Simulation summary

Crystal; Symmetry; Case; Method; Result; experimental value
InGaZnO4; R3m; (11-20) surface, 5.0 Å film; DFT (r2SCAN); calculated smallest direct gap 1.618 eV; bulk InGaZnO4 (R-3m): band gap 3.27 eV (powder, optical gap)
TlCl; Cmcm; Te substituting for Cl, 1 in 12; SevenNet-0 (machine-learned potential); substitution energy 1.81 eV; -
VInB2O6; R-3; -; DFT (PBE); "highest zone-centre vibration of the computed cell 1179 cm⁻¹; energy of mixing from InBO3 and VBO3 in the R-3c structure 10.65 meV/atom"; -
Al2Ge2O7; C2/c; (001) surface plane, slab thickness = 4.6 Å; SevenNet-0 (machine-learned potential); surface energy 1.30 J/m2; -